First-principles data

KCNTe [Pbcm]; PBEsol; direction-averaged hole mass m$_{h}$ (harmonic mean): 1.780 m0
NaNbS2 [P-6m2], -3% biaxial strain in the (0001) plane; r²SCAN; mean atomic volume: 17 A^3/atom; vs measured: unstrained NaNbS2 (P63/mmc): volume 17.81 Å³/atom (diffraction)